{"formula": "P3AsS6", "sg": "P21/m", "case": "on the lattice of Sb3AsS6", "xc": "HSE06+D3(BJ)", "calculated Eg (direct) [eV]": 0.795}
{"formula": "Mg₂CuO₂Cl₂", "sg": "I4/mmm", "xc": "PBEsol", "density of states within about 0.2 eV of the Fermi energy [states/eV per atom]": 0.130}
{"formula": "ScVFe₂C", "sg": "P4/mmm", "xc": "RPA@PBEsol", "remark": "doubtful: it includes the strain energy of another functional's geometry", "formation enthalpy [eV atom⁻¹]": -0.05}
{"formula": "Cu3Au-type CrPt₃", "xc": "rev-vdW-DF2", "Debye temperature from elastic constants [K]": 327.5}
{"formula": "Pt₃Ga₂", "sg": "P3̄m1", "xc": "rSCAN", "density of states within about 0.2 eV of the Fermi energy [states/eV per atom]": 0.413}
{"formula": "Au3GaTe4", "sg": "I-42m", "xc": "MS1", "density of states within about 0.2 eV of the Fermi energy [states/eV per atom]": 0.532}
{"formula": "Sb₄SeS", "sg": "P3̄m1", "case": "lattice parameters set to Bi₄SeS values", "xc": "LDA", "calculated VBM–CBM gap [eV]": 0.00}
{"formula": "Hf₂TiTe₆", "sg": "C2/m", "case": "biaxially strained by -1% in the (100) plane", "xc": "r2SCAN+D3(BJ)", "largest Ti–ligand distance in the first coordination shell [Å]": 2.797, "lattice strain Δd/d0 of the (100) planes [%]": 0.880}
{"formula": "h-BN", "sg": "P63/mmc", "case": "+0.5% uniaxial strain along [1-100]", "xc": "r2SCAN+rVV10", "electron band mass [m_0]": 0.54}
{"formula": "Ag₂GeS₃", "sg": "Cmc2₁", "case": "uniaxial strain ∥ [010]: -2.4%", "measured": "unstrained Ag2GeS3 (Cmc21): smallest direct gap 2.13 eV (powder, UV-vis diffuse reflectance)", "xc": "r2SCAN", "calculated Eg (direct) [eV]": 1.070}
{"formula": "W₃ZrS₇Te", "sg": "P3m1", "xc": "GFN1-xTB (tight binding)", "remark": "doubtful: it relaxed to a cell whose proportions differ from the given one's by over 8%", "G_Hill [GPa]": 32.48, "VRH-averaged elastic modulus E [GPa]": 83.20, "C11 [GPa]": 170.8, "C12 [GPa]": 40.64, "C13 [GPa]": 19.03}
{"formula": "BeZnTe₂", "sg": "Cm", "xc": "AM05", "calculated VBM–CBM gap [eV]": 1.71}
{"formula": "MnFe₄Co₃", "sg": "Pmm2", "xc": "HSEsol", "remark": "doubtful: it relaxed to a cell whose proportions differ from the given one's by over 8%", "volume [Å^3/atom]": 11.8}
{"formula": "HgZn₆Se₇", "sg": "R3m", "xc": "optB88-vdW", "calculated Eg (direct) [eV]": 0.224}
{"formula": "cubic Mn₃B₇O₁₃Br boracite", "case": "parallel spin configuration", "xc": "r2SCAN", "magnetic moment per atom [Bohr magnetons per atom]": 0.62}
{"formula": "AgAuAl2O4", "sg": "P-6m2", "xc": "N12", "volume [Å^3/atom]": 10.9}